When ZrSiO4 (zircon, tetragonal, I41/amd) at ambient pressure is measured, the highest zone-centre phonon is 1008 cm⁻¹ (Raman spectroscopy). Calculations on ZrSiO4 (F-43m) (at 5 GPa) with PBE (remark: without LO-TO splitting) yield an ω_max(Γ) of 1102 cm⁻¹. Calculations on MoReSe4 (P-6m2) with vdW-DF-cx yield a total magnetic moment per atom of 0.00 μB/atom. With SCAN, we obtain for hexagonal close-packed zinc metal (4 GPa) a density of states within about 0.2 eV of the Fermi energy of 0.162 states/eV per atom and an average electron speed at the Fermi level of 15.14 10⁵ m/s. With PBE+rVV10L, we obtain for ZrTi2S6 (P-3m1) (remark: doubtful: it includes the strain energy of another functional's geometry) a formation energy from the elements of -1.42 eV atom⁻¹.